Calculations on the Ba2SrIn2As4 (010) surface in C2/m, no. 12 (6.5 Å thick film) with DFT-HSE06 yield a computed lowest direct band-gap energy E_dir of 0.440 eV.
Calculations on FeAsSe in P21/c, no. 14 with HISS yield a computed lowest direct band-gap energy E_dir of 1.413 eV. As measured, it has a band gap of 0.6 eV (arsenopyrite type, ceramic, thermal gap, from resistivity at 600-900 K, resistivity vs temperature).
With HSE12, we obtain for the CsAu2P (010) surface in Cmcm, no. 63 (14.4 Å thick film) a computed lowest direct band-gap energy E_dir of 1.871 eV.
With DFT-r2SCAN, we obtain for the ordered Cd0.2Zn0.8Se0.8Te0.2 (010) surface in Imm2, no. 44 (8.2 Å thick film) a computed lowest direct band-gap energy E_dir of 1.517 eV.
With DFT-HSE06, we obtain for the ordered Cd0.25Zn0.75S0.5Te0.5 (11-20) surface in P3m1, no. 156 (10.3 Å thick film) a computed lowest direct band-gap energy E_dir of 2.318 eV.
Calculations on the ordered Pb2CdSe2.5Te0.5 (10-10) surface in P-3m1, no. 164 (7.4 Å thick film) with DFT-HSE06 yield a computed lowest direct band-gap energy E_dir of 1.366 eV.
With HISS, we obtain for the half-Heusler NbCoGe (110) surface (10.0 Å thick film) a computed lowest direct band-gap energy E_dir of 0.507 eV.
Calculations on Cs2CaI4 in I4/mmm, no. 139 with optPBE-vdW yield a computed lowest direct band-gap energy E_dir of 3.851 eV.
Calculations on the BeZn2Se2Te (11-20) surface in P3m1, no. 156 (9.9 Å thick film) with DFT-HSE06 yield a computed lowest direct band-gap energy E_dir of 2.863 eV.
With DFT-HSE06, we obtain for cubic barium fluoride a computed lowest direct band-gap energy E_dir of 8.843 eV. As measured, it has a smallest direct gap of 11.0 eV (far-UV reflectance).
Calculations on the Pb4CdS3Se2 (11-20) surface in R3m, no. 160 (4.2 Å thick film) with DFT-HSE06 yield a computed lowest direct band-gap energy E_dir of 2.595 eV.
Calculations on the ordered LaP0.5As0.5 (11-20) surface in R-3m, no. 166 (8.5 Å thick film) with HSEsol yield a computed lowest direct band-gap energy E_dir of 0.796 eV.
With DFT-HSE06, we obtain for the (11-20) surface of BeZn3S2Se2 in R3m (9.5 Å film) a computed lowest direct band-gap energy E_dir of 3.416 eV.
Calculations on the wolframite-type gallium tantalate (001) surface in P2/c, no. 13 (7.4 Å thick film) with SCAN+rVV10 yield a computed lowest direct band-gap energy E_dir of 3.430 eV.
Calculations on the (001) face of SnO2 (stannic oxide) in Pnma, no. 62 (11.3 Å thick film) with vdW-DF2 yield a computed lowest direct band-gap energy E_dir of 1.663 eV. As measured, bulk SnO2 (P42/mnm) has a band gap of 3.6 eV (300 K, optical).
Calculations on Cd3STe2 in Imm2, no. 44 with DFT-HSE06 yield a computed lowest direct band-gap energy E_dir of 1.365 eV.
Calculations on the Sr3SiCl2 (010) surface in Immm, no. 71 (13.2 Å thick film) with DFT-HSE06 yield a computed lowest direct band-gap energy E_dir of 0.675 eV.
Calculations on the (010) surface of Ta2SnO6 in C2/m (7.7 Å film) with mBEEF yield a computed lowest direct band-gap energy E_dir of 2.925 eV.
Calculations on Cu2CdSiS2Te2 in Fmm2, no. 42 with DFT-r2SCAN yield a computed lowest direct band-gap energy E_dir of 0.691 eV.
Calculations on the (001) surface of SnGe in Pmma (6.2 Å film, hydrogen-capped) with DFT-HSE06 yield a computed lowest direct band-gap energy E_dir of 1.377 eV.
With HSE06+D3, we obtain for a sheet of Sn4GeS5Se5 in Cm (2 layers) a computed lowest direct band-gap energy E_dir of 1.302 eV.
With r2SCAN+rVV10, we obtain for the NaTlO2 (101) surface in I41/amd, no. 141 (12.8 Å thick film) a computed lowest direct band-gap energy E_dir of 1.408 eV.
Calculations on the AlBN2 (010) surface in Pc, no. 7 (5.6 Å thick film) with DFT-HSE06 yield a computed lowest direct band-gap energy E_dir of 4.208 eV.
With DFT-r2SCAN, we obtain for NaGeP in P63mc, no. 186 a computed lowest direct band-gap energy E_dir of 1.663 eV.
Calculations on a free-standing 2D crystal of H3CdSI3 in P1, no. 1 (2 layers thick) with DFT (LDA) yield a computed lowest direct band-gap energy E_dir of 1.946 eV.
Calculations on a free-standing 2D crystal of ordered Hf0.5Zr0.5STe in P2/m, no. 10 (1 ML) with HISS+SOC (remark: doubtful: the gap is so narrow that the bands may be crossed or inverted) yield a computed lowest direct band-gap energy E_dir of 0.225 eV.
Calculations on Sn2Ge3SeTe4 in R3m with DFT-r2SCAN yield a computed lowest direct band-gap energy E_dir of 0.701 eV.
Calculations on a sheet of InGaSSe in P3m1 (2 layers) with HISS yield a computed lowest direct band-gap energy E_dir of 2.417 eV and a harmonic average of the effective mass of holes over crystal directions of 4.053 m_e.
Calculations on Sn2S2SeTe in Pm with HSE06+D3(BJ) yield a computed lowest direct band-gap energy E_dir of 0.599 eV.
With DFT-HSE06, we obtain for the ordered InTe0.5S0.5 (110) surface in Pmn21, no. 31 (9.4 Å thick film) a computed lowest direct band-gap energy E_dir of 1.839 eV.
With DFT-HSE06, we obtain for NaAlSe2 in C2/m, no. 12 a computed lowest direct band-gap energy E_dir of 3.623 eV.
Calculations on the BeCd2SeTe2 (100) surface in I-4m2, no. 119 (4.2 Å thick film) with DFT-HSE06 yield a computed lowest direct band-gap energy E_dir of 2.492 eV.